DFT results

Formula & Symmetry & Theory & Theoretical E$_{gap}$ [eV] & measured \\
\hline
rhombohedral Cs$_{3}$Rb$_{2}$CuBiSb & R3m & GW (G0W0@HSE06) & 1.67 & - \\
C2H6IP & Pbca & r²SCAN+D3(BJ) & 3.18 & - \\
orthorhombic SrYCuS$_{2}$Se & Cmcm & HSE06 & 2.14 & - \\
Pt & R-3m & vdW-DF-cx & 0.00 & Pt (Fm-3m): band gap 0 eV (a metal, no gap) \\